Computed values

* In₂CdSe₂Te₂ [#5]: optB88-vdW volume 32.9 Å³ per atom
* In6PSb5 [C222]: r2SCAN volume 33.4 Å³ per atom
* ScPdNiIn [F-43m]: optPBE-vdW volume 16.9 Å³ per atom
* ordered Cd₀.₂₅Zn₀.₇₅Se₀.₅S₀.₂₅Te₀.₂₅ [#8]: PBEsol volume 24.2 Å³ per atom
* ZrTiSi [P-62m]: rev-vdW-DF2 volume 17.5 Å³ per atom
* ZnCdMgSe₃ [#8]: r2SCAN volume 25.8 Å³ per atom
* MoY₂O₆ [#121]: PBEsol volume 14.0 Å³ per atom; vs lab value: MoY2O6 (C2/c): volume = 12.70 Å³/atom (diffraction)
* HfSe [#194]: HISS volume 18.9 Å³ per atom